DFT results

DFT (PBE) gives cubic perovskite potassium magnesium fluoride a m_e* of 0.52 m₀.
PBE+D3(BJ) gives In5PAs4 (I-4) (-1% uniaxial strain along [100]) a strain energy of 0.423 meV per atom and a longitudinal stress in uniaxial tension (+) or compression (−) of -0.494 GPa.
HSE06@PBE gives a sheet of Hf2ZrS3Se3 (+1% uniaxial strain along a shortest lattice vector) an ionization potential (IP) of 6.28 eV.
MACE-MPA-0 (machine-learned potential) predicts that SnCSi6 (P-42m, no. 111) has a bulk modulus B of 74 GPa.
PET-OMAD-S (machine-learned potential) gives SnPbSSe (R3m, no. 160) an elastic constant C44 of 44.40 GPa, a VRH Poisson's ratio of 0.298, a longitudinal sound speed in the polycrystalline material of 3.491 km s⁻¹, a polycrystalline transverse sound velocity of 1.874 km s⁻¹ and a Debye temperature from elastic constants of 210.3 K.
r2SCAN meta-GGA predicts that NbMo (R-3m, no. 166) has an average DOS within approximately ±0.2 eV of the Fermi level of 0.858 states/eV per atom.
rigid-ion Morse (force field) predicts that Ba3ZrSn2O9 (P-3m1, no. 164) has a bulk modulus B of 161 GPa.
DFT (PBEsol) gives PbCaZr2O6 (P4/mmm, no. 123) (remark: doubtful) a harmonic mean of the directional hole effective masses of 1.807 m₀.
rev-vdW-DF2 gives W4SeTe7 (P3m1, no. 156) (+2% biaxial strain in the (0001) plane, other dimensions held) a strain energy of 9.741 meV per atom and a direction-averaged in-plane stress σ_ip (positive for tension) of 3.076 GPa.
r2SCAN meta-GGA predicts that ScAl3C3 (P63/mmc, no. 194) (+1% uniaxial strain along [0001]) has a strain energy of 1.072 meV per atom and a longitudinal stress in uniaxial tension (+) or compression (−) of 3.067 GPa.
Measurements on Fe (Im-3m) find a C12 of 146 GPa (single crystal, derived from measured Young's and shear moduli), a C44 of 118 GPa (bcc, single crystal, 298 K), an ordered moment of 2.2 μB (bcc, for Fe, 0 K, neutron diffraction), a Poisson's ratio of 0.29 (α, bcc), a longitudinal speed of sound of 5950 m/s (polycrystal, electrolytic) and a transverse speed of sound of 3240 m/s (293 K). DFT (PBE) predicts that bcc Fe (Im-3m) has an elastic constant C12 of 149.1 GPa, an elastic constant C44 of 102.5 GPa, a maximum local spin moment of 2.232 μB, a VRH Poisson's ratio of 0.308, a longitudinal sound speed in the polycrystalline material of 6.128 km s⁻¹ and a polycrystalline transverse sound velocity of 3.230 km s⁻¹.
AM05 predicts that Y4MgZnSe8 (F-43m) (at 0.5 GPa) has a calculated bandgap energy of 0.67 eV.
Measurements on TiPd3 (Pm-3m) find a = 3.82 Å (diffraction). DFT (PBE) gives L12 TiPd3 (Pm-3m) a calculated density of 10.09 g/cm^3, a mean nearest-neighbour (NN) spacing of 2.774 angstrom, a lattice parameter along the a axis of 3.923 angstrom and an average distance from the Ti site to its 12 nearest neighbors of 2.774 angstrom.
PBE0@PBE predicts that thortveitite-type magnesium pyroarsenate (+2% biaxial strain in the (001) plane) has a calculated minimum direct band gap of 5.588 eV.
r2SCAN meta-GGA predicts that copper tantalum selenide (Cu3TaSe4) (P-43m, no. 215) has a mean atomic volume of 22.9 Å³/atom.
PET-OMAD-S (machine-learned potential) gives InBAs2 (P-4m2, no. 115) (+3% biaxial strain in the (001) plane) a mean atomic volume of 20.7 Å³/atom.